Calculated properties

| Crystal | Symmetry | Case | expt. | Method | Remark | ω$_{max}$(Γ) [cm⁻¹] |
|---|---|---|---|---|---|---|
| Li2AgSb | Cmcm | +0.8% biaxial strain in the (001) plane | - | GGA-PBE | without LO-TO splitting | 344 |
| Al$_{2}$PAs | Pmn2$_{1}$ | - | - | LDA | without LO-TO splitting | 435 |
| InSc4N5 | I4/m | - | - | r²SCAN+D3(BJ)-ATM | without LO-TO splitting | 566 |
| zinc-blende indium antimonide | - | - | highest zone-centre phonon 179.6 cm⁻¹ (zincblende, 300 K, polarized micro-Raman) | PBE+D3(BJ)+SOC | without LO-TO splitting | 173 |
| L12 PtNi$_{3}$ | Pm$\bar{3}$m | - | - | PET-OMat-S (machine-learned potential) | without LO-TO splitting | 255 |
| indium monotelluride | - | two-dimensional (2D) nanosheet, +1% biaxial strain in its plane | - | GGA-PBE | without LO-TO splitting | 192 |
| Ga$_{2}$S$_{2}$Te | I4$_{1}$md | +3.6% biaxial strain in the (001) plane, other dimensions held | - | GGA-PBEsol | without LO-TO splitting | 360 |
| calcium fluoride | Fm$\bar{3}$m | -0.5% biaxial strain in the (111) plane | unstrained CaF2 (fluorite, Fm-3m): highest zone-centre phonon 320 cm⁻¹ (Raman spectroscopy) | LDA | without LO-TO splitting | 342 |
| Ca$_{3}$MnO$_{4}$ | P4/mmm | - | - | SevenNet-l3i5 (machine-learned potential) | not the ground state; without LO-TO splitting | 489 |
| Ga$_{2}$BP$_{3}$ | Imm2 | -1.5% biaxial strain in the (001) plane | - | GGA-PBEsol | without LO-TO splitting | 709 |
| Re2MoO9 | Cmmm | - | - | PET-OMat-S (machine-learned potential) | without LO-TO splitting | 764 |
| InAl | Pm-3m | on the lattice of InSn | - | GGA-PBEsol | without LO-TO splitting | 100 |
| Ta7WCN5 | Amm2 | - | - | SevenNet-l3i5 (machine-learned potential) | without LO-TO splitting | 596 |
| Ga$_{3}$Al$_{3}$As$_{5}$Sb | Cm | - | - | GFN1-xTB (tight binding) | without LO-TO splitting | 369 |
| Y2Si2O7 | P21/m | - | - | GGA-PBEsol | without LO-TO splitting | 1027 |
| Mg$_{3}$NAs | Pnma | - | - | PET-OMat-S (machine-learned potential) | without LO-TO splitting | 545 |
| Ti2GaAl | Pmmm | - | - | GGA-PBE | without LO-TO splitting | 309 |
| PbCdSSe | Pmm2 | - | - | PET-OMat-S (machine-learned potential) | without LO-TO splitting | 211 |
| GaAlN$_{2}$ | P3m1 | - | - | GGA-PBEsol | without LO-TO splitting | 700 |
| ZrGa$_{3}$ | I4/mmm | - | - | PET-MAD-S 1.6 (machine-learned potential) | without LO-TO splitting | 251 |
| BaTiO3 | Amm2 | - | highest zone-centre phonon 532 cm⁻¹ (Raman scattering) | GGA-PBEsol | without LO-TO splitting | 521 |
| InGaSb2 | P3m1 | - | - | r²SCAN | without LO-TO splitting | 207 |
| Zr$_{2}$HfGeSi$_{2}$N$_{8}$ | Cm | - | - | MACE-MPA-0 (machine-learned potential) | without LO-TO splitting | 812 |
| YAl$_{3}$O$_{6}$ | C2/m | - | - | SevenNet-l3i5 (machine-learned potential) | without LO-TO splitting | 846 |